Within mBJ, Cd$_2$Mg$_3$S$_3$Se$_2$ [R3m] is found to have a mean electron effective mass of 0.27 m_e.
MgIn$_2$GeN$_4$ [I-42m] was studied in DFT-r2SCAN, where its mean electron effective mass equals 0.14 m_e.
Within MACE-MPA-0 (machine-learned potential), CsInSe$_2$ [I-4m2] (lattice fixed to that of CsInTe$_2$) is found to have a lowest optical phonon at the zone centre (negative if imaginary) of 24.88 cm⁻¹.
Within DFT (LDA), InAl2NP2 [Imm2] (-1.5% biaxial strain in the (001) plane) is found to have an energy relative to the unstrained cell of 3.448 meV/atom and a mean in-plane stress, positive in tension of -2.044 GPa.
Sr2CuO2I [R-3m] was studied in DFT-PBEsol, where its long-wavelength refractive index (mean over directions) equals 2.054 and its birefringence (extraordinary less ordinary index) equals -0.055.
Within DFT-HSE06, Ag$_2$SnGeBr$_6$ [R3] is found to have a volume of 33.7 Å³/atom.
AuRhCu$_2$ [P4/mmm] was studied in DFT (LDA) (remark: doubtful: it relaxed to a cell whose proportions differ from the given one's by over 8%), where its density of states within about 0.2 eV of the Fermi level equals 0.688 states/eV per atom and its mean Fermi velocity equals 3.841 10⁵ m/s.
KBrCl2 [R-3m] was studied in DFT-HSE06, where its lowest optical phonon at the zone centre (negative if imaginary) equals 38.29 cm⁻¹.
PdNiGe [P4/nmm] (+0.75% (110) biaxial strain) was studied in rev-vdW-DF2, where its density of states within about 0.2 eV of the Fermi level equals 0.177 states/eV per atom.
magnesium germanium nitride (MgGeN$_2$) [R-3m] (under uniaxial strain of +1% in the [11-20] direction) was studied in GW (G0W0@PBE), where its calculated band gap equals 3.55 eV. When MgGeN2 (Pna21) is measured, the band gap is 4.28 eV (film, optical transmittance).
Na2TlInBr4 [P2/m] was studied in DFT-HSE06, where its calculated band gap equals 3.19 eV.
Within DFT-HSE06, YScF$_6$ [Fm-3m] is found to have a density of 2.792 g/cm³, a mean distance to the nearest neighbour of 2.038 Å, a lattice constant a of 8.386 Å and a mean distance from the Sc site to its 6 nearest neighbours of 2.019 Å.
Within DFT-r2SCAN, EuAgSF [P4/nmm] is found to have a density of states within about 0.2 eV of the Fermi level of 2.163 states/eV per atom, a spin polarisation near the Fermi level of 98.50 %, a shear modulus (Hill average) of 30.56 GPa, a Young's modulus (Hill average) of 79.83 GPa, an elastic constant C11 of 119.7 GPa and an elastic constant C12 of 45.96 GPa.
Within M06-HF, AlSiCN [P3m1] is found to have a calculated smallest direct gap of 10.68 eV.
BaSr$_4$Ca [P4/mmm] was studied in WC, where its density of states within about 0.2 eV of the Fermi level equals 1.011 states/eV per atom.
Sc$_5$Co$_4$Ni [P4/mmm] was studied in DFT-PBEsol (remark: without LO-TO splitting), where its highest zone-center phonon frequency equals 311 cm-1.
Within PBEsol+D3(BJ), CsMg$_2$Hg$_2$As$_3$ [Pmmm] is found to have a volume of 24.3 Å³/atom.
Within DFT-HSE06, AlGa$_3$N$_2$PAs [Cm] is found to have a formation energy of -0.34 eV/atom.
Pb$_3$S$_2$Se [C2/c] was studied in DFT-r2SCAN (remark: doubtful), where its mean electron effective mass equals 0.17 m_e.
In2AlN3 [P-3m1] (at 9 GPa) was studied in DFT-PBEsol, where its lowest optical phonon at the zone centre (negative if imaginary) equals 122.4 cm⁻¹, its mean lattice thermal conductivity at 300 K equals 13.46 W/(m K), its lattice thermal conductivity across the c axis at 300 K equals 13.03 W/(m K), its lattice thermal conductivity along the c axis at 300 K equals 14.35 W/(m K) and its mean lattice thermal conductivity at 300 K with a single isotope of each element equals 13.48 W/(m K).
Mg2ZrAu4Ge [P4/mmm] (on the lattice of Mg2ZrRh4Ge) was studied in DFT-r2SCAN, where its mean distance to the nearest neighbour equals 2.672 Å and its mean distance from the Au site to its 14 nearest neighbours equals 2.869 Å.
AgPtSb [F-43m] was studied in rSCAN, where its volume equals 21.0 Å³/atom.
TeO3 [R-3c] (+1.6% uniaxial strain along [0001]) was studied in PBEsol on HSE06 bands+SOC, where its electron mobility at 300 K (mean over directions) equals 105.6 cm²/(V s), its electron mobility at 300 K (along the stress) equals 127.7 cm²/(V s) and its electron mobility at 300 K (across the stress, on average) equals 94.56 cm²/(V s).
Cs2KCuF6 [Fm-3m] (-0.8% biaxial strain in the (111) plane) was studied in PBEsol+D3(BJ), where its net magnetic moment equals 0.20 μB/atom.
NiAuIn$_2$ [P-3m1] was studied in DFT-r2SCAN, where its density of states within about 0.4 eV of the Fermi level equals 0.429 states/eV per atom.
Within DFT (LDA), ordered AlP$_{0.5}$As$_{0.5}$ [P3m1] (under uniaxial strain of -1.5% in the [0001] direction) is found to have an energy relative to the unstrained cell of 2.256 meV/atom and a uniaxial stress, positive in tension of -2.231 GPa.
Within HISS, MoV$_2$ [I4$_1$/amd] is found to have a volume of 13.8 Å³/atom.
Within DFT-PBEsol, SiMoO5 [C2/c] is found to have a transverse speed of sound in a polycrystal of 3.612 km/s and an elastic Debye temperature of 509.4 K.
Within r²SCAN+D3(BJ), SnHfS$_4$ [R3m] is found to have a formation energy of -0.97 eV/atom.
Mg3ZnSeTe3 [Cm] (+1.5% biaxial strain in the (100) plane, other dimensions held) was studied in DFT-r2SCAN, where its energy relative to the unstrained cell equals 4.124 meV/atom and its mean in-plane stress, positive in tension equals 1.394 GPa.
Ti$_2$CN [I4$_1$/amd] was studied in DFT-PBEsol, where its phonon-limited resistivity at 300 K equals 13.4 μΩ cm.
Within DFT-PBEsol, SrMgIn3 [I-4m2] is found to have a volume of 27.2 Å³/atom.